{"formula": "GaAl3P2As2", "sg": "Cmm2, #35", "xc": "GFN1-xTB (tight binding)", "mean atomic volume [Å^3/atom]": 21.8}
{"formula": "Y2CuAgO4", "sg": "P-6m2, #187", "xc": "RPA@r²SCAN", "ΔEf [eV atom⁻¹]": -2.58}
{"formula": "hexagonal potassium bismuthide", "sg": "P6_3/mmc, #194", "case": "at 4 GPa", "xc": "DFT-PBEsol", "lattice constant a [Å]": 5.720, "length of lattice vector c [Å]": 10.03, "crystallographic density Dx [g cm⁻³]": 3.813, "mean nearest-neighbour (NN) spacing [Å]": 3.306, "shortest Bi–neighbor distance in the first coordination shell [Å]": 3.302, "distance from bismuth to the furthest atom in its first coordination sphere [Å]": 3.694, "measured": "K3Bi (DO18, P63/mmc) at ambient pressure: a = 6.19, c = 10.95 Å; K3Bi (hexagonal, P63/mmc) at ambient pressure: density 2.98 g/cm³ (calculated (X-ray) density)"}
{"formula": "KBe2BO3F2", "sg": "R32, #155", "case": "started as R32", "xc": "rSCAN", "calculated direct gap Eg,dir [eV]": 6.957, "measured": "optical gap 8.45 eV (UV absorption edge)"}
{"formula": "ScBiS3", "sg": "P-1, #2", "xc": "DFT-r2SCAN", "electron band mass [m₀]": 1.33}
{"formula": "In3GaPAs3", "sg": "P3m1, #156", "case": "-1.5% biaxial strain in the (0001) plane", "xc": "PBE0", "calculated direct gap Eg,dir [eV]": 1.275}
{"formula": "Mg2NiGaO6", "sg": "R3, #146", "case": "+1% biaxial strain in the (0001) plane", "xc": "DFT-r2SCAN", "out-of-plane strain normal to (0001) [%]": -0.962}
{"formula": "BaZn2Si", "sg": "P6_3/mmc, #194", "xc": "PET-OMat-S (machine-learned potential)", "K0 [GPa]": 38}
{"formula": "Cs2Cu2CrTe4", "sg": "C2/m, #12", "xc": "DFT-HSE06", "magnetic moment [μB per atom]": 0.31}
{"formula": "CrGa", "sg": "Pm-3m, #221", "case": "-0.8% uniaxial strain along [111]", "xc": "MS0", "electronic DOS in a window of about ±0.4 eV centered on the Fermi energy [states/eV per atom]": 0.441, "largest on-site spin moment [Bohr magnetons]": 3.433}
{"formula": "CaYCu2Ga4", "sg": "Amm2, #38", "xc": "PET-MAD-S 1.6 (machine-learned potential)", "remark": "without LO-TO splitting", "top zone-centre optical mode [cm^-1]": 232}
{"formula": "Ti2Nb5", "sg": "R-3m, #166", "xc": "DFT (LDA)", "electronic DOS in a window of about ±0.2 eV centered on the Fermi energy [states/eV per atom]": 1.744}
{"formula": "LiNi5", "sg": "R32, #155", "xc": "MACE-MPA-0 (machine-learned potential)", "remark": "without LO-TO splitting", "top zone-centre optical mode [cm^-1]": 453}
{"formula": "HfCoGe", "sg": "Pnma, #62", "case": "+1.5% uniaxial strain along [010]", "xc": "PET-OMAD-S (machine-learned potential)", "strain energy per atom [meV/atom]": 1.262, "tension-positive uniaxial stress [GPa]": 1.871}
{"formula": "Co5PtCu", "sg": "I4mm, #107", "xc": "PET-OMat-S (machine-learned potential)", "Hill shear modulus [GPa]": 89.83, "Hill-averaged Young's modulus [GPa]": 230.8, "C11 [GPa]": 321.0, "C12 [GPa]": 79.03, "C13 [GPa]": 149.0, "C33 [GPa]": 214.9}
{"formula": "Ti3Cr2C2N3", "sg": "I4mm, #107", "case": "at 4 GPa", "xc": "DFT-PBEsol", "volume strain εV [%]": -1.563}